NiMnTe2(11-20) surface (space group R-3m), 7.6 Å film
functional: AM05
remark: doubtful
density of states within about 0.2 eV of the Fermi energy: 0.734 states/eV per atom
spin polarization ratio near the Fermi energy: 21.31 %
largest on-site spin moment: 4.141 μB

C54 TiSi2 (space group Fddd), (100) surface, 6.0 Å film
functional: DFT (LDA)
density of states within about 0.2 eV of the Fermi energy: 0.679 states/eV per atom

antifluorite dilithium oxide(110) surface, 8.2 Å film
functional: PBE+D3(BJ)
electron affinity χ: 1.1 eV

BAlN2(11-20) surface (space group P3m1), 4.3 Å film
functional: DFT-PBEsol
ionization potential: 5.0 eV

CrLaAsS (space group P4/nmm), neutral missing La atom, 32-atom cell
functional: DFT-r2SCAN
density of states within about 0.4 eV of the Fermi energy: 0.360 states/eV per atom
net spin magnetisation per cell: 0.001 μB
largest on-site spin moment: 3.150 μB

AgW3(111) surface (space group Pm-3m), 6.9 Å film
functional: DFT-PBEsol
WF: 5.3 eV

PtNi2 (space group P-3m1), neutral Ni vacancy, 27-atom cell
functional: DFT-PBE
density of states within about 0.4 eV of the Fermi energy: 1.445 states/eV per atom
spin polarization ratio near the Fermi energy: -62.63 %
net spin magnetisation per cell: 14.28 μB
largest on-site spin moment: 0.811 μB

GeHf2O6 (space group C222)
functional: DFT-PBEsol
electron band mass: 0.64 m_e

ordered FeSe0.5Te0.5 (space group P-6m2)
functional: PET-OMat-S (machine-learned potential)
remark: without LO-TO splitting
highest-frequency Γ mode without LO–TO splitting: 168 cm^-1

Al3In3Sb2PAs3 (space group P31m)
functional: DFT-HSE06
remark: doubtful: it includes the strain energy of another functional's geometry
InAlPAs–InAlSbAs mixing energy (P3m1 endmembers as reference): -8.988 meV/atom

omega-phase titanium(11-20) surface, 6.9 Å film
functional: DFT-r2SCAN
remark: doubtful: it includes the strain energy of another functional's geometry
E_surf: 2.3 J/m2
measured: Ti (phase not stated): mean surface energy = 1.7 J/m² (high temperature, printed temperature unit doubtful)

pyrite-type NiS2 (space group Pa-3), (001) surface, 11.0 Å film
functional: DFT-PBE
density of states within about 0.2 eV of the Fermi energy: 0.700 states/eV per atom

rhombohedral bismuth(III) iodide, atomically thin sheet, 2 layers
functional: PBE+D3(BJ)
energy of cleavage: 0.2 J/m2

orthorhombic OsB2 (space group Pmmn), (100) surface, 4.3 Å film
functional: DFT-r2SCAN
calculated band gap: 0.0 eV
measured: bulk OsB2 (Pmmn): band gap = 0 eV (a metal, no gap)

Ti3Sb (space group Pm-3n), P incorporated on the Sb sublattice, 25% P
functional: DFT (LDA)
density of states within about 0.4 eV of the Fermi energy: 1.286 states/eV per atom

sodium yttrium sulfide(11-20) surface (space group R-3m), 6.0 Å film
functional: optB88-vdW
ionization potential: 4.7 eV

NbZrO4 (space group P-4m2), Ta incorporated on the Zr sublattice, 1 in 4
functional: DFT-PBEsol
substitution energy: 3.1 eV

Al3NiPt(11-20) surface (space group P3m1), 6.2 Å film
functional: DFT (LDA)
WF: 4.9 eV

AlInBAs3 (space group P3m1)
functional: DFT-PBE
density of states within about 0.4 eV of the Fermi energy: 0.072 states/eV per atom

dicopper sulfide, (001) surface slab, about 8 Å thick
functional: DFT-PBEsol
ionization potential: 4.7 eV

VIr3 (space group I4/mmm), (100) surface, 5.7 Å film
functional: DFT-PBEsol
average nearest-neighbor distance: 2.590 Å
film thickness (nucleus to nucleus): 3.656 Å
closest atom–atom distance: 2.566 Å

ordered W0.5Mo0.5Si2 (space group P4/mmm), vanadium incorporated on the W sublattice, 1 in 4
functional: MACE-MPA-0 (machine-learned potential)
substitution energy: -0.2 eV

marcasite chromium diantimonide(001) surface, 7.8 Å film
functional: DFT-r2SCAN
remark: not the ground state
WF: 4.4 eV

TiSTe (space group P3m1), atomically thin sheet, 2 layers
functional: DFT-PBEsol
WF: 5.2 eV